Computed values

Calculations on ferroelectric LiTaO3 (R3c) (-1.5% uniaxial strain along [11-20]) with PET-MAD-S 1.6+D3(BJ) (machine-learned potential) yield a mean atomic volume of 10.2 Å^3/atom. As measured, unstrained LiTaO3 (R3c) has a volume of 10.56 Å³/atom (diffraction).